DFT results

Q: What does HSE06@PBE give for an atomically thin sheet of hexagonal GaS (thickness of 4 layers)?
A: The theoretical minimum direct band gap is 2.663 eV.
Measurements on bulk GaS (P63/mmc) find a smallest direct gap of 2.8 eV (298 K, approximate one-photon absorption edge).

Task: estimate the HSE06@PBE result for Pt₂GeCO₂ in Pc, no. 7.
Answer: theoretical minimum direct band gap 1.323 eV

Q: What does DFT-r2SCAN give for zinc blende AlN(110) surface (4.6-Å-thick slab)?
A: The theoretical minimum direct band gap is 2.656 eV.
Measurements on AlN (F-43m) find a smallest direct gap of 5.93 eV (film, spectroscopic ellipsometry).

Q: What does HSE06@PBE give for ordered Al₀.₅Ga₀.₅As(010) surface in Cm, no. 8 (17.9-Å-thick slab)?
A: The theoretical minimum direct band gap is 2.091 eV.

Q: What does DFT-r2SCAN give for marcasite-type OsP₂(010) surface in Pnnm, no. 58 (5.9-Å-thick slab)?
A: The theoretical minimum direct band gap is 0.625 eV.

Q: What does DFT-PBEsol give for Li₂Sr₂CTe(100) surface in Pmn2₁, no. 31 (4.1-Å-thick slab) (remark: doubtful: the gap is so narrow that the bands may be crossed or inverted)?
A: The theoretical minimum direct band gap is 0.114 eV.

Q: What does PBEsol+D3 give for alpha-quartz SiO₂?
A: The theoretical minimum direct band gap is 6.030 eV.
Measurements on SiO2 (P42/mnm) find an optical gap of 8.75 eV (single crystal, 290 K, optical absorption threshold).

Q: What does PBE0@PBE give for WMoS4 in Cm?
A: The theoretical minimum direct band gap is 2.840 eV.
When WMoS4 (alloy, P63/mmc) is measured, the smallest direct gap is 1.85 eV (photoluminescence).

Q: What does HSE06@PBE give for ordered Ge₀.₅Si₀.₅O₂(100) surface in Cmmm, no. 65 (12.1-Å-thick slab)?
A: The theoretical minimum direct band gap is 4.871 eV.

Q: What does DFT-PBE give for the (11-20) surface of In4NP2As in R3m (8.2 Å film)?
A: The theoretical minimum direct band gap is 0.729 eV.

Q: What does DFT-PBEsol give for ordered YGa₀.₅Al₀.₅N₂(010) surface in Cm, no. 8 (3.5-Å-thick slab)?
A: The theoretical minimum direct band gap is 1.776 eV.

Task: estimate the DFT-r2SCAN result for GaAs(110) surface (18.1-Å-thick slab).
Answer: theoretical minimum direct band gap 1.261 eV
Measurements on bulk GaAs (zincblende, F-43m) find a band gap of 1.42 eV (300 K, spectroscopic ellipsometry).